{"compound": "orthorhombic Zn3CaS2Se2", "space_group": "Amm2, No. 38", "method": "r2SCAN+rVV10", "electron effective mass [m_e]": 0.19}
{"compound": "cubic SnLu3C", "space_group": "Pm-3m, No. 221", "system": "lattice parameters set to Sc3SnC values", "method": "MS0", "density of states within about 0.2 eV of the Fermi level [states/eV per atom]": 0.336}
{"compound": "tetragonal MgC2", "space_group": "P42/mnm, No. 136", "system": "biaxial ε∥ = -0.8%, (110) plane", "method": "r2SCAN meta-GGA", "lowest optical phonon at the zone centre (negative if imaginary) [cm⁻¹]": -119.7, "mean electronic relative permittivity": 3.933, "long-wavelength refractive index (mean over directions)": 1.983}
{"compound": "rhombohedral ordered Cd0.2Zn0.8S", "space_group": "R3m, No. 160", "system": "+1.8% shear, axes [0001] and [11-20]", "method": "optB86b-vdW", "theoretical band gap [eV]": 1.5, "experiment": "Cd0.2Zn0.8S (alloy, F-43m): band gap = 3.25 eV (film, 190 nm, optical absorption)"}
{"compound": "spinel CdAl2O4", "space_group": "Fd-3m", "method": "mBEEF", "formation energy [eV/atom]": -2.7, "experiment": "formation enthalpy = -2.838 eV/atom (298 K, Kubaschewski's thermochemical tables)"}
{"compound": "tetragonal PdLaMgSi2", "space_group": "I-4m2, No. 119", "method": "r2SCAN+rVV10", "density of states within about 0.2 eV of the Fermi level [states/eV per atom]": 0.247}
{"compound": "monoclinic PbPdS4", "space_group": "C2/m, No. 12", "method": "HSE06+D3(BJ)", "theoretical smallest direct gap [eV]": 1.109}
{"compound": "CdMnTe2", "space_group": "Pmm2", "method": "HSE06 hybrid DFT", "remark": "not the ground state", "theoretical band gap [eV]": 1.6, "experiment": "CdMnTe2 (alloy, F-43m): band gap = 2.1 eV (293 K, optical absorption edge)"}